## In2GaAs3 (Cm), neutral As on the Ga site, 30-atom supercell at -1% equibiaxial strain parallel to (001), pure elements as reservoirs
PBEsol+D3 results
remark: doubtful: it includes the strain energy of another functional's geometry
defect formation energy: 1.54 eV

## RhCuAl2 (P4/mmm), Zn-for-Al substitution, 1 out of 16
PBEsol results
density of states within about 0.4 eV of the Fermi level: 0.317 states/eV per atom

## Hf2NbTi2C5 (Imm2)
MACE-MPA-0 (machine-learned potential) results
remark: without LO-TO splitting
top optical phonon: 640 cm-1

## La2Zn6Ge3 (P-62m)
LAK results
density of states within about 0.4 eV of the Fermi level: 0.138 states/eV per atom

## NbMoN2 (Imm2)
PBE results
remark: doubtful: it includes the strain energy of another functional's geometry
energy of formation: -0.78 eV/atom

## cubic spinel CdIn2O4, neutral Cd vacancy, 28-atom supercell, elemental reference states
SevenNet-l3i5 (machine-learned potential) results
defect formation energy: 5.14 eV

## MgZnO2 (R-3m), Cl substituting for O, 1 in 14
PBE+D3 results
remark: doubtful: it includes the strain energy of another functional's geometry
substitution energy: 4.89 eV

## WTiO4 (I-4m2), (100) surface, 5.9 Å thin film
PBE results
surface energy: 1.17 J/m2

## AlGaPAs (Pmc21), (010) surface, 20.4 Å film
PBE results
remark: doubtful: it includes the strain energy of another functional's geometry
surface energy: 0.54 J/m2

## CoNi2Si6 (P-3m1), neutral Si vacancy (next to 1 Co and 3 Ni), 36-atom cell
PBEsol results
mean outward shift of the defect site's first shell of neighbours: 0.054 Å
largest shift of a host atom: 0.085 Å

## WMoSe4 (P-6m2), neutral Se-on-W antisite, 24-atom cell
PBE0 results
remark: doubtful
net spin moment of the cell: 0.500 μB
largest spin moment on one atom: 0.135 μB

## Cd4SSe3 (Cm), (010) surface, 6.4 Å film
revPBE+D3(BJ) results
ionization energy: 5.78 eV

## α-SnS (Pnma), 2D sheet, 3L
HSE06@PBE results
remark: doubtful
computed smallest direct gap: 1.666 eV
expt.: bulk SnS (alpha-SnS, orthorhombic Pnma): smallest direct gap 1.3 eV (single crystal, 300 K, spectroscopic ellipsometry)

## InAlPSb (R3m), (11-20) surface, 6.3 Å thin film
r²SCAN results
ionization energy: 5.15 eV

## Ge3Si3N8 (Cc), In substituting for Ge (site 3 of 3), 1 in 6
r²SCAN results
remark: doubtful: it includes the strain energy of another functional's geometry
substitution energy: 2.97 eV

## Ti3NiO6 (R3)
optB88-vdW results
remark: doubtful: it includes the strain energy of another functional's geometry
energy of formation: -2.89 eV/atom

## In3Al2NAs4 (R3m), (010) surface, 4.0 Å thin film
PBE+D4 results
remark: doubtful: it includes the strain energy of another functional's geometry
surface energy: 0.58 J/m2

## ordered Mg0.375Zn0.625Te (Cm)
PBEsol results
remark: doubtful: it includes the strain energy of another functional's geometry
energy of formation: -0.53 eV/atom

## VMoN2 (P-3m1), (10-10) surface, 7.2 Å thin film
LDA results
density of states within about 0.2 eV of the Fermi level: 0.648 states/eV per atom

## LaYO3 (P3m1), neutral O interstitial, 30-atom cell, from the pure elements
MACE-MPA-0 (machine-learned potential) results
defect formation energy: -0.02 eV

## Cu3SSe2 (Cmcm), Cl-for-Se substitution, 1 out of 12
PET-MAD-S 1.6 (machine-learned potential) results
substitution energy: 0.02 eV

## Ga2AlP3 (P3m1), Pb-for-Ga substitution (site 3 of 4), 1 out of 12
HSEsol results
remark: doubtful
net spin moment of the cell: 1 μB

## Al4PAs2Sb (R3m), (11-20) surface, 10.2 Å thin film
AM05 results
electron affinity: 4.34 eV

## Nb3HfO8 (Immm)
r²SCAN results
density of states within about 0.4 eV of the Fermi level: 0.282 states/eV per atom